orthorhombic WVTaN₃ in Amm2, under an applied pressure of 6 GPa by vdW-DF-cx -> computed band gap 0.00 eV
monoclinic MnKP₂S₇ in C2 by GGA-PBE -> volume 25.4 Å³ per atom
cubic NaCsSe in F-43m by GGA-PBE (remark: doubtful) -> hole mass (harmonic mean over directions) 2.360 m_e
hexagonal CuC₆ in P6/mmm by GGA-PBEsol (remark: doubtful) -> lattice constant c 3.727 Å
Sc2InGaO6 in P-3m1, +0.8% biaxial strain in the (0001) plane by MACE-MPA-0+D3(BJ) (machine-learned potential) -> volume 12.5 Å³ per atom
Ga3AlO6 in Cm, -2.25% biaxial strain in the (010) plane, other dimensions held by GGA-PBEsol -> energy relative to the unstrained cell 14.95 meV/atom, mean in-plane stress, positive in tension -10.27 GPa
α-mercury sulfide by PET-OMat-S (machine-learned potential) -> bulk modulus 8 GPa; vs measured: bulk modulus = 19.4 GPa (powder, high-pressure X-ray diffraction to 20 GPa)
monoclinic WGeTi in C2/m by r²SCAN -> density 10.39 g/cm³, mean distance to the nearest neighbour 2.556 Å, lattice constant a 11.83 Å, lattice constant b 3.388 Å, lattice constant c 5.396 Å, β of the conventional cell 115.8 °
orthorhombic titanium monosilicide (TiSi) in Cmmm, under uniaxial strain of -1.2% in the [001] direction by GGA-PBE -> lowest optical phonon at the zone centre (negative if imaginary) 130.7 cm⁻¹
CaCdI4 in P2/m by PBE+D3(BJ) -> bulk modulus 15 GPa
trigonal GaAlN₂ in P3m1 by GGA-PBE -> electron effective mass 0.23 electron masses
Pb11Bi in Pmm2, +0.8% uniaxial strain along [001] by optB88-vdW (remark: doubtful: the k-mesh, or the interpolation on it, may be too coarse) -> energy relative to the unstrained cell 0.370 meV/atom, uniaxial stress, positive in tension 0.361 GPa